α-boron by AM05 => calculated band gap 1.5 eV; vs lab value: B (phase not stated): band gap = 1.56 eV
InP (indium phosphide), +2.4% strain applied along the [001] axis by GW (G0W0 from PBE) => calculated band gap 1.1 eV; vs lab value: unstrained InP (cubic (-43m), F-43m): band gap = 1.35 eV
La2WS6 (space group R-3), at 4.5 GPa by WC => calculated band gap 0.0 eV
tetragonal Ba2TiO4 (barium orthotitanate) (space group I4/mmm) by optB88-vdW => calculated band gap 1.8 eV
tetragonal InAgTe2 (space group P-42_1m) by vdW-DF-cx => calculated band gap 0.0 eV; vs lab value: InAgTe2 (chalcopyrite, I-42d): band gap = 0.97 eV (300 K)
tetragonal Cu3VO4 (copper(I) vanadate) (space group I-42m), at 4 GPa by GLLB-SC => calculated band gap 1.6 eV; vs lab value: Cu3VO4 (I-42m): optical gap = 1.17 eV (roughly, at an unstated temperature, by diffuse reflectance, on a powder)
trigonal SnPd4Te5Se5 (space group P3m1), -2.25% strain applied along the [1-100] axis by LDA => calculated band gap 0.0 eV
trigonal PbGe2C (space group P3m1), at 1.5 GPa by LDA => calculated band gap 0.0 eV